First-principles data

| compound | symmetry | case | method | remark | result | lab value |
|---|---|---|---|---|---|---|
| SiGe | I-4m2, No. 119 | +3% strain applied along the [110] axis | DFT-r2SCAN | - | minimum optical phonon frequency ω_min at the Γ point (imaginary modes negative) 91.54 cm⁻¹ | - |
| PtNa₄O₄ | I4/m, No. 87 | - | DFT-PBE | - | C33 105.6 GPa; C44 16.36 GPa | - |
| tetragonal InLiO₂ | - | pressurized to 20 GPa | DFT-PBEsol | - | minimum optical phonon frequency ω_min at the Γ point (imaginary modes negative) 148.2 cm⁻¹; direction-averaged optical dielectric constant 4.311; static refractive index n(0) averaged over directions 2.076; double refraction (n_e − n_o) -0.048 | - |
| LuLaO₂S | P3m1, No. 156 | - | DFT-PBE | doubtful | hole conductivity effective mass (directional harmonic mean) 3.721 m_e | - |
| Zn₂PbSeTe₂ | Imm2, No. 44 | - | PW91 | doubtful | hole conductivity effective mass (directional harmonic mean) 0.370 m_e | - |
| GeScInSe4 | I-4m2 | +3% biaxial strain in the (001) plane, other dimensions held | DFT-PBEsol | - | average nearest-neighbor distance 2.697 angstrom; shortest Sc–neighbor distance in the first coordination shell 2.666 angstrom; largest Sc–ligand distance in the first coordination shell 2.819 angstrom | - |
| Al₂ScLaO₆ | I-42m, No. 121 | - | DFT-PBE | doubtful: it includes the strain energy of another functional's geometry | formation energy per atom -3.15 eV/atom | - |
| YLuAl2O6 | I-42m | at 15 GPa | DFT-PBE | without LO-TO splitting | ω_max(Γ) 849 cm⁻¹ | - |
| IrMn₃ | P6₃/mmc, No. 194 | (11-20) in-plane biaxial strain of +1.6% | DFT-PBEsol | - | ε_zz (z normal to the (11-20) plane) -1.141 % | - |
| MoNb₅C₃N₃ | P3m1, No. 156 | (0001) in-plane biaxial strain of +1.5% | DFT-PBE | - | D(E) averaged from about 0.4 eV below to about 0.4 eV above E_F 0.471 states/eV per atom; E_strained − E_unstrained 9.231 meV atom⁻¹; average of the two in-plane principal stresses (tension taken as positive) 8.964 GPa | - |
| AlGaO₃ | R3c, No. 161 | pressurized to 5 GPa | HSE06@PBE | - | calculated E_g 5.94 eV | AlGaO3 (alloy, R-3c): band gap = 6.45 eV (film, XPS energy-loss onset) |
| α-cristobalite SiO₂ | - | -1% strain applied along the [110] axis | PBE0@PBE | - | calculated E_g 8.05 eV | unstrained SiO2 (amorphous, fused silica): band gap = 8.9 eV |